Calculated properties

Calculations on Ba2PCl (space group #166) (carriers: holes) with a thermal average over PBEsol's bands (fitted to HSE06's, with spin-orbit coupling) (remark: not converged) yield a m*h,cond (HSE06 bands) of 3.950 mₑ.
With r2SCAN+U, we obtain for Bi3MnO7 (space group Pm) a formation enthalpy of -1.43 eV/atom.
Calculations on the (10-11) surface of BaGe7P12 (space group R-3) with r²SCAN yield a surface formation energy of 0.59 J/m2.
Calculations on the (112) surface of CoZn3 (space group I4/mmm) with r²SCAN yield a surface formation energy of 1.35 J/m2.
Experimentally, Ba3In2O6 (I4/mmm) has a band gap of 2.8 eV (tetragonal, powder). With HSE06, with r2SCAN's spin-orbit correction and a shift set by hand, we obtain for Ba3In2O6 (space group I4/mmm) (light: lamp, lifetime: 1, gap: HSE06, bands: semilocal, shift: 0.14) (remark: with an input set by hand) a computed bandgap of the PV cell absorber of 2.24 eV.
With HSE06, we obtain for InAl4Sb5 (space group Imm2) a computed electronic band gap of 1.60 eV.
With AFQMC on cohesion (with the RPA's size correction), we obtain for CaMgF4 (space group #36) an atomisation energy per atom calculated with AFQMC of 5.113 eV/atom and a ratio of the correlation contribution to the total cohesive energy of 22 %.
Calculations on Sc2IrIn8 (space group P4/mmm) with a learned potential, harmonic, on a structure that the potential relaxed and DFT didn't yield a frequency of the softest zone-centre optic mode with a machine-learning interatomic potential (negative when imaginary) of 52 cm⁻¹, an ω_max(Γ) (MLIP, no LO-TO splitting) of 204 cm⁻¹, a lowest cell-doubling zone-boundary phonon frequency (MLIP, imaginary modes shown as negative) of 24 cm⁻¹, a frequency of the most unstable phonon mode with a machine-learned interatomic potential (negative, or 0 if all modes are stable) of 0 cm⁻¹, a maximum phonon frequency (machine-learning potential) of 217 cm⁻¹ and an average phonon frequency from a machine-learning interatomic potential of 120 cm⁻¹.
Calculations on Zn2SiSe4 (space group I-4) with r²SCAN yield a calculated density of 4.83 g/cm3, an energy relative to the most stable decomposition products of 25 meV atom⁻¹ and a cohesive energy Ec of 3.22 eV/atom.
Calculations on BeAl2SiN4 (space group #121) with G0W0@r2SCAN, before the exciton yield a computed Eg (G0W0, no excitonic correction) of 5.51 eV.
Calculations on Tl2HgSnTe4 (space group #121) with G0W0@r2SCAN yield a minimum direct gap from r²SCAN-based G₀W₀ of 1.02 eV and a G₀W₀/r²SCAN gap difference Eg(direct) − Eg(fundamental) of 0.40 eV.
Calculations on AcSb (space group #225) with r2SCAN+rVV10 yield a shear modulus μ of 33 GPa and a modulus of elasticity in tension of 82 GPa.
With r²SCAN, we obtain for the (101) surface plane of BaAl2H8 (space group #128) a surface formation energy of 0.20 J/m2.
With r2SCAN+rVV10, we obtain for NaSn4S8 (space group #12) a calculated density of 3.95 g/cm3, an energy relative to the most stable decomposition products of 37 meV atom⁻¹, a cohesive energy Ec of 3.63 eV/atom and a density of states at the Fermi level of 0.24 per eV per atom.
With r²SCAN, we obtain for the (112) surface of Fe3Ir4 (space group C2/m) an E_vac − EF of 5.12 eV.
In experiments on SbSeBr (Pnma), the density is 5.57 g/cm³ (298 K, X-ray). With r2SCAN+rVV10, we obtain for SbSeBr (space group #62) a calculated density of 5.35 g/cm3, an energy relative to the most stable decomposition products of -39 meV atom⁻¹ and a cohesive energy Ec of 2.80 eV/atom.